First-principles data

GaAl3O6 (#146), Si_Ga, 1 in 4 / mBJ / calculated largest energy gap near the Fermi level: 6.341 eV / calculated electronic gap between occupied and empty levels: 0.000 eV; vs experimental value: GaAl3O6 (alloy, R-3c): band gap = 7.88 eV (film, XPS energy-loss onset)
IGZO (InGaZnO4) (#160), Mg_Zn, 1 in 7 / HSE06@PBE / calculated largest energy gap near the Fermi level: 2.987 eV / calculated electronic gap between occupied and empty levels: 2.987 eV; vs experimental value: undoped InGaZnO4 (phase not stated): band gap = 3.4 eV
CsRbO (#119), V_O (q = 0), under -0.5% of biaxial strain in the (001) plane, 24-atom cell / HSE06@PBE / calculated largest energy gap near the Fermi level: 2.054 eV / calculated electronic gap between occupied and empty levels: 0.565 eV
Pb5S4Se (#12) / HSE06 / calculated largest energy gap near the Fermi level: 0.928 eV / calculated electronic gap between occupied and empty levels: 0.928 eV